First-principles data

Ruddlesden-Popper Sr2TiO4 (I4/mmm)
functional: PBE
calculated Eg^dir: 2.139 eV

CuZnO2 (R3m)
functional: PBE
volume per atom: 12.0 Å³ per atom

Au1 Mn2 Pd1 (Pmmm)
functional: LDA (VWN)
magnetization M: 0.00 μ_B/atom

PbSnO2, sheet, +2% uniaxial strain in its plane, at right angles to a shortest lattice vector
functional: HSE06
electron affinity: 1.93 eV

Hf1 Mn1 Os1 V1 (F4̄3m)
functional: SevenNet-0 (machine-learned potential)
aggregate compressional wave velocity VP: 3.893 km/s
transverse sound velocity vt of the polycrystalline aggregate: 1.299 km/s
Debye temperature (elastic): 178.7 K

B1 InN, +1.5% equibiaxial strain in (001), other strain components zero
functional: LDA
ΔE vs. the undeformed cell: 7.220 meV per atom
average in-plane stress (tensile positive): 5.854 GPa

Se (P3₁21), +2% axial strain along [0001] at fixed cross-section
functional: optB88-vdW
calculated energy gap: 0.34 eV
measured: unstrained Se (hexagonal selenium, P3121): band gap 1.8 eV (quoted experimental value)

Ba1 Br1 I1, 2D sheet
functional: HSEsol
calculated energy gap: 5.53 eV

SrCaHf2O6 (Fm-3m)
functional: PBEsol
remark: doubtful
hole conductivity effective mass (directional harmonic mean): 1.251 m₀

Zr2Ni2GeSi3 (Pm), on the lattice of Ti2Ni2GeSi3
functional: r2SCAN
density of states N(E) averaged over approximately EF ± 0.2 eV: 0.512 states/eV per atom

F7 Li1 Mn2 (C2/c)
functional: PBE+U
magnetization M: 0.80 μ_B/atom

Ge (P4₃2₁2)
functional: PBE
bulk elastic modulus: 52 GPa
measured: bulk modulus 76 GPa (Ge-III, st12, pressure derivative fixed at 5, compression)

Br2 Cu1 Li1, 2D sheet, uniaxial ΔL/L0 = -1% along the in-plane direction orthogonal to a shortest lattice vector
functional: LDA
calculated energy gap: 2.48 eV

SnGe2O6 (C2), +2.4% biaxial strain in the (001) plane
functional: PBE
me*: 0.43 m₀

ordered GeS₀.₅Se₀.₅ (Pmn2₁), +1.2% equibiaxial strain in (010)
functional: TASK
me*: 0.30 m₀

Ag1 O1 Rb1 (I4/mmm), initially I4̄m2
functional: PBE
volume per atom: 25.9 Å³ per atom
measured: volume 23.74 Å³/atom (diffraction)

N3 V1 Zr2 (I4/mmm)
functional: MACE-MPA-0 (machine-learned potential)
shear modulus (VRH average): 110.3 GPa
polycrystalline Young's modulus (Hill): 286.5 GPa
C11: 399.2 GPa
C12: 170.7 GPa
C13: 150.0 GPa
C33: 398.7 GPa

Eu1 La1 O8 P2 (I4̄m2), +2% equibiaxial strain in (110)
functional: PET-OMat-S (machine-learned potential)
ΔE vs. the undeformed cell: 4.775 meV per atom
average in-plane stress (tensile positive): 2.738 GPa

Cs2 F6 Ge1 (Fm3̄m)
functional: r2SCAN+D3(BJ)
volume per atom: 19.7 Å³ per atom
measured: volume 20.18 Å³/atom (diffraction)

Pt1 Se2, 2D sheet
functional: PBE
electron affinity: 4.36 eV

As2 Ga2 In2 P1 Sb1 (C2), at 6 GPa
functional: PBEsol
calculated Eg^dir: 0.466 eV

Bi1 Cl6 Sb1, 2D sheet
functional: WC
enthalpy of formation: -1.01 eV/atom

Li1 Na1 S6 Ta2 (Cmmm)
functional: LAK
density of states N(E) averaged over approximately EF ± 0.2 eV: 0.108 states/eV per atom

La1 O6 Ti2 Yb1 (P4/mmm)
functional: MACE-MPA-0 (machine-learned potential)
remark: without LO-TO splitting
highest optical phonon frequency at Γ: 618 cm⁻¹

tetragonal La₂CoO₄ (I4/mmm), +2% equibiaxial strain in (110)
functional: PBE
density of states N(E) averaged over approximately EF ± 0.2 eV: 0.408 states/eV per atom
DOS spin polarization near EF: -62.08 %
max. atomic spin moment ms: 1.487 μB
ΔE vs. the undeformed cell: 6.701 meV per atom
average in-plane stress (tensile positive): 4.038 GPa
measured: unstrained La2CoO4 (Cmce): ordered moment 2.9 μB (for Co)

Ba2 O9 Sr1 Ti3 (Cmmm), uniaxial [100] strain of +2.4%
functional: PBEsol
me*: 0.56 m₀

GeSi3O8 (C2)
functional: PBE
calculated Eg^dir: 4.337 eV

Co1 Ni1 Pt1 W1 (Pmmm), at the lattice parameters of FeCoPtNi
functional: optB88-vdW
calculated energy gap: 0.00 eV

C4 Sn3 Zr1 (P4̄3m), +1.5% axial strain along [001] at fixed cross-section
functional: PBEsol
remark: without LO-TO splitting
highest optical phonon frequency at Γ: 682 cm⁻¹

laurite (RuS₂), at 6 GPa
functional: PBEsol
remark: without LO-TO splitting
highest optical phonon frequency at Γ: 458 cm⁻¹

Cu1 Ga1 S2 (P3m1), -4.5% equibiaxial strain in (0001)
functional: PBE
a-axis lattice constant: 3.645 Å
length of lattice vector c: 6.433 Å
theoretical density: 4.429 g/cm3
average nearest-neighbor distance: 2.249 Å
minimum first-shell distance around Cu: 2.252 Å
d_max from Cu to its first coordination shell: 2.286 Å
measured: unstrained Cu1 Ga1 S2 (chalcopyrite, I-42d): density 4.35 g/cm³

Mo1 S1 Se1 (P6₃mc), +0.8% equibiaxial strain in (0001)
functional: rev-vdW-DF2
ΔE vs. the undeformed cell: 1.810 meV per atom
average in-plane stress (tensile positive): 1.844 GPa